Simulation summary

DFT (PBEsol) predicts that BaMg2AuAg (space group I4mm) has a near-Fermi-level density of states (DOS, window half-width ≈ 0.4 eV) of 0.521 states/eV per atom.

DFT (LDA) gives Ta (space group Im-3m) a reflectance at 589 nm of 52.08 %, a 589 nm refractive index of 1.724, a k (589 nm) of 2.640, a 193 nm refractive index of 1.079 and a k (193 nm) of 3.116. Experiment gives it a refractive index of 2.05 (at 579 nm).

hybrid DFT (HSE06) gives Ge2Sb2SeTe4 (space group Cm) (remark: doubtful) a calculated largest gap near EF of 0.254 eV and a calculated energy separation between the highest filled and lowest empty states of 0.254 eV. As measured, Ge2Sb2SeTe4 (alloy, R-3m) has a band gap of 0.59 eV (film, FTIR reflectance and ellipsometry).

DFT (PBEsol) gives AuAg4Sn (space group Pm) (remark: doubtful: the k-mesh, or the interpolation on it, may be too coarse) a cell parameter a of 3.096 angstrom, a lattice parameter b of 4.710 angstrom and a unit-cell parameter c of 7.481 angstrom.